Calculated properties

Q: What does HISS give for a (100)-oriented Zn<sub>2</sub>SnSiAs<sub>4</sub> surface [I-42m, #121] (14.2 Å film)?
A: The calculated smallest valence-to-conduction band gap at the same k-point is 0.972 eV.

Q: What does PBEsol+D3(BJ) give for the (110) surface of CsH2N [P21/m] (9.6 Å film)?
A: The calculated smallest valence-to-conduction band gap at the same k-point is 1.772 eV.

Task: estimate the HSEsol result for Ge3SSeTe [Cm].
Answer: calculated smallest valence-to-conduction band gap at the same k-point 0.551 eV

Task: estimate the HSE06+D3 result for Zr4SnSe10 [C2/m].
Answer: calculated smallest valence-to-conduction band gap at the same k-point 1.352 eV

Q: What does HSE06 give for KHgTlTe [F-43m, #216]?
A: The calculated smallest valence-to-conduction band gap at the same k-point is 1.729 eV.

Q: What does r2SCAN+D3(BJ)-ATM give for a (001)-oriented Sr<sub>5</sub>O<sub>4</sub> surface [I4/m, #87] (10.4 Å film)?
A: The calculated smallest valence-to-conduction band gap at the same k-point is 0.599 eV.

Task: estimate the rMS-RPBEl result for a (100)-oriented In<sub>2</sub>GaAs<sub>3</sub> surface [Cmc2<sub>1</sub>, #36] (8.2 Å film).
Answer: calculated smallest valence-to-conduction band gap at the same k-point 1.318 eV

Q: What does HSE06 give for a (010)-oriented Hg<sub>2</sub>ZnSeTe<sub>2</sub> surface [Cm, #8] (8.8 Å film)?
A: The calculated smallest valence-to-conduction band gap at the same k-point is 1.679 eV.

Q: What does HSE06 give for a thin (11-20)-oriented layer of Y<sub>2</sub>CF<sub>2</sub> (about 7 Å thick (on the ordered crystal's own axes), with Sc for the outermost Y)?
A: The calculated smallest valence-to-conduction band gap at the same k-point is 2.532 eV.

Q: What does r²SCAN give for a (010)-oriented brookite titania surface (13.8 Å film)?
A: The calculated smallest valence-to-conduction band gap at the same k-point is 2.722 eV.
Experiment gives bulk TiO2 (brookite, Pbca) a band gap of 3.2 eV (direct).

Q: What does HISS give for the (110) surface of LaCN2F [P21/m] (9.4 Å film)?
A: The calculated smallest valence-to-conduction band gap at the same k-point is 5.040 eV.

Q: What does LDA give for InSb<sub>3</sub>S<sub>6</sub> [Cmc2<sub>1</sub>, #36]?
A: The calculated smallest valence-to-conduction band gap at the same k-point is 1.325 eV.

Task: estimate the GW (G₀W₀@PBEsol) result for a sheet of TlCuS [P4/nmm] (2 layers).
Answer: calculated smallest valence-to-conduction band gap at the same k-point 1.184 eV

Q: What does r²SCAN give for a (010)-oriented CuCd<sub>2</sub>GaS<sub>4</sub> surface [Cm, #8] (7.8 Å film)?
A: The calculated smallest valence-to-conduction band gap at the same k-point is 1.312 eV.

Q: What does HSE06 give for a (010)-oriented InAl<sub>2</sub>As<sub>3</sub> surface [Cc, #9] (6.2 Å film)?
A: The calculated smallest valence-to-conduction band gap at the same k-point is 1.197 eV.

Task: estimate the HSE06 result for a (010)-oriented CdZn<sub>4</sub>S<sub>2</sub>Te<sub>3</sub> surface [Cm, #8] (8.3 Å film).
Answer: calculated smallest valence-to-conduction band gap at the same k-point 2.789 eV

Task: estimate the HSE06 result for a (100)-oriented AgInGeO<sub>4</sub> surface [I-4, #82] (10.8 Å film).
Answer: calculated smallest valence-to-conduction band gap at the same k-point 2.295 eV

Q: What does HISS+SOC give for PbGe<sub>2</sub>F<sub>6</sub> [C2/m, #12]?
A: The calculated smallest valence-to-conduction band gap at the same k-point is 4.712 eV and the hole effective mass m<sub>h</sub>* harmonically averaged over directions is 1.308 m₀.

Q: What does HSE06 give for the (100) surface of MgAc2O4 [I4/mmm] (9.8 Å film)?
A: The calculated smallest valence-to-conduction band gap at the same k-point is 3.103 eV.

Q: What does HSE06 give for SrB<sub>2</sub>C<sub>2</sub> [I4/mcm, #140]?
A: The calculated smallest valence-to-conduction band gap at the same k-point is 1.398 eV and the hole effective mass m<sub>h</sub>* harmonically averaged over directions is 0.490 m₀.

Q: What does HISS give for a (11-20)-oriented LaPdP surface [P6<sub>3</sub>/mmc, #194] (4.2 Å film)?
A: The calculated smallest valence-to-conduction band gap at the same k-point is 1.363 eV.

Q: What does r²SCAN give for a (10-11)-oriented AlP<sub>3</sub> surface [R-3m, #166] (10.2 Å film)?
A: The calculated smallest valence-to-conduction band gap at the same k-point is 1.212 eV.

Task: estimate the r2SCAN+SOC result for a sheet of ScBr3 [R-3] (4 layers).
Answer: calculated smallest valence-to-conduction band gap at the same k-point 3.424 eV
Measurements on bulk ScBr3 (R-3) find an optical gap of 3.5 eV (p to d band edge, approximate, optical absorption).

Task: estimate the HSE06 result for CoPTe [Pca2<sub>1</sub>, #29].
Answer: calculated smallest valence-to-conduction band gap at the same k-point 1.283 eV and hole effective mass m<sub>h</sub>* harmonically averaged over directions 0.259 m₀

Task: estimate the HSE06 result for a (010)-oriented InCdBr<sub>3</sub> surface [Pnma, #62] (8.1 Å film).
Answer: calculated smallest valence-to-conduction band gap at the same k-point 3.847 eV

Q: What does r2SCAN+SOC give for a (11-20)-oriented BaCuBi surface [P-6m2, #187] (4.6 Å film)?
A: The calculated smallest valence-to-conduction band gap at the same k-point is 0.761 eV.

Task: estimate the HSE06 result for a (110)-oriented fluorite-type mercury(II) fluoride surface (3.9 Å film).
Answer: calculated smallest valence-to-conduction band gap at the same k-point 3.282 eV

Task: estimate the HSEsol result for a 2D slab of ordered W<sub>0.5</sub>Mo<sub>0.5</sub>S<sub>2</sub> [Cmm2, #35] (4 layers).
Answer: calculated smallest valence-to-conduction band gap at the same k-point 2.159 eV
Measurements on bulk W0.5Mo0.5S2 (alloy, P63/mmc) find a smallest direct gap of 1.85 eV (photoluminescence).

Q: What does WC give for a (11-20)-oriented In<sub>5</sub>NP<sub>3</sub>As surface [R3m, #160] (6.1 Å film)?
A: The calculated smallest valence-to-conduction band gap at the same k-point is 0.632 eV.

Q: What does HSE06 give for NaAcPo<sub>2</sub> [R-3m, #166]?
A: The calculated smallest valence-to-conduction band gap at the same k-point is 2.309 eV.

Q: What does HSE06 give for a (110)-oriented CaAg<sub>2</sub>TeSe<sub>4</sub> surface [Imma, #74] (5.7 Å film)?
A: The calculated smallest valence-to-conduction band gap at the same k-point is 1.742 eV.

Q: What does HSEsol give for NaAlSe<sub>2</sub> [C2/c, #15]?
A: The calculated smallest valence-to-conduction band gap at the same k-point is 3.477 eV.